formula; symmetry; system; experiment; functional; remark; calculated electronic band gap [eV]
cubic Pt6SnPb; Fm-3m; superlattice period 1 + 1; -; HSE; -; 0.00
tetragonal PtRhIn4; P4/mmm; superlattice period 1 + 1; -; MS0; -; 0.00
tetragonal ZrRu2Si2; I4/mmm; -; -; HSE; -; 0.00
monoclinic Nb2Co2SiGe; P2_1/m; superlattice period 2 + 2; -; GGA-PBEsol; -; 0.00
tetragonal CsNaZn2P2; P4mm; -; -; r²SCAN0; -; 2.03
TaNbFe; Fmmm; -; -; HSE; -; 0.00
orthorhombic CuNiO2; Pmmm; superlattice period 3 + 3; CuNiO2 (phase not stated): band gap = 2.4 eV (sol-gel film on p-Si); PBEsol+U; -; 0.00
monoclinic CaBiSbO4; C2/m; superlattice period 2 + 2; -; HSE; -; 2.92
YCu3AsP; P3m1; 1 + 1 superlattice; -; GGA-PBEsol; -; 0.00
Ba3PtPd4Au4; P2; 2 + 2 superlattice; -; HSE; -; 0.00
monoclinic LaCl2I; P2_1/m; -; -; HSE; -; 4.08
TiNbIr2SiGe; P3m1; 1 + 1 superlattice; -; HSE; -; 0.00
tetragonal AgIn3As2Se2; P-4m2; -; -; M06-SX; -; 0.66
orthorhombic PdAu2Se; Cmcm; -; -; HSE; -; 0.00
tetragonal TlKCdO2; I4mm; -; -; HSE; -; 1.89
rhombohedral ZrSeS; R-3m; superlattice period 2 + 2; ZrSeS (alloy, P-3m1): band gap = 1.32 eV (optical absorption); rev-vdW-DF2; -; 0.36
In4SeS; R-3m; 2 + 2 superlattice; -; HISS; -; 0.00
orthorhombic LiMgYAg; Pmm2; superlattice period 2 + 2; -; HSE; doubtful: it relaxed to a cell whose proportions differ from the given one's by over 8%; 0.00
CaAu3Ga; I4mm; -; -; OFR2; -; 0.00
monoclinic Y2Ir2AlGa2; Cm; -; -; GGA-PBEsol; -; 0.00
tetragonal MnFeAl4; P4/mmm; -; -; GGA-PBEsol; -; 0.00
A15 Mo3Ga; -; -; band gap = 0 eV (a metal, no gap); HSEsol; -; 0.00
orthorhombic ZrCuSi; Pnma; -; -; r²SCAN; -; 0.00
MgMnW2O8; P-1; 2 + 2 superlattice; -; HISS; not the ground state; 4.07
tetragonal Ni2B; I4/mcm; -; band gap = 0 eV (metallic, no gap); PBEsol+DMFT; -; 0.00
Nb2Mo5W5; P2/c; 2 + 2 superlattice; -; HSE; -; 0.00
tetragonal TiMnCo4Sn2; P4/mmm; superlattice period 1 + 1; -; GGA-PBEsol; -; 0.00
tetragonal SnSe2; I-42d; -; SnSe2 (P-3m1): band gap = 1.21 eV (300 K, piezoreflectance); r²SCAN; -; 1.68
orthorhombic ordered Mg0.5Cd0.5Te; Pmmn; superlattice period 2 + 2; -; r²SCAN; -; 0.00
monoclinic PbSeS; P2/m; superlattice period 1 + 1; -; HSE; -; 0.92
orthorhombic Cu2GeTeSe2; Cmc2_1; -; -; HSEsol; -; 0.70
trigonal Ir2TeSeF2; P3m1; superlattice period 1 + 1; -; mTASK; -; 1.78